DFT results

crystal; space group; system; theory; remark; result; experimental value
LuCdPO; R3̄m, No. 166; -; MACE-MPA-0 (machine-learned potential); without LO-TO splitting; highest zone-center phonon frequency 474 cm-1; -
Hf2SnSSe5; Cm; +1% uniaxial strain along [010]; r2SCANh; -; theoretical smallest direct gap 1.234 eV; -
Sc2TiB6; P6/mmm; -; GGA-PBEsol; -; formation energy -1.0 eV/atom; -
Cs₄PdPtH₄; Cmmm, No. 65; -; r2SCAN+SOC; -; formation energy -0.3 eV/atom; -
Co₅As; Cmmm, No. 65; -; MACE-MPA-0 (machine-learned potential); without LO-TO splitting; highest zone-center phonon frequency 227 cm-1; -
Cu3Au-type TaIr₃; -; under 8 GPa pressure; PET-MAD-S 1.6 (machine-learned potential); without LO-TO splitting; highest zone-center phonon frequency 184 cm-1; -
SrGa₂O₄; Fd3̄m, No. 227; same cell size and shape as SrSc₂O₄; HSE06+BSE; -; refractive index at 589 nm with excitons 2.189; -
HfV2S4Se2; P-3m1; -; rVV10; -; lowest optical phonon at the zone centre (negative if imaginary) 23.74 cm⁻¹; -
Ca₂IrAgN; P4/mmm, No. 123; -; LAK; -; theoretical band gap 0.0 eV; -
WZrGe₂; P6̄m2, No. 187; -; optB88-vdW; doubtful; density of states within about 0.2 eV of the Fermi level 0.585 states/eV per atom; -
NbRuSi; P6̄m2, No. 187; -; MS1; -; volume 15 Å³/atom; -
BiSeBr; P2₁/m, No. 11; -; HSE06+D3; -; theoretical smallest direct gap 2.312 eV; BiSeBr (Pnma): smallest direct gap = 1.54 eV (film, room-temperature photoluminescence peak)
VWS₄; Amm2, No. 38; -; BEEF-vdW; -; volume 19 Å³/atom; -
AgAlSiSe4; I-4; -; MS-B86bl; -; hole mass (harmonic mean over directions) 0.980 m_e; -
Ta₂VSi₆; C222, No. 21; -; PET-OMat-S (machine-learned potential); -; bulk modulus 180 GPa; -
Pd3NiSi2; P-4m2; -; SCAN+rVV10; -; formation energy -0.6 eV/atom; -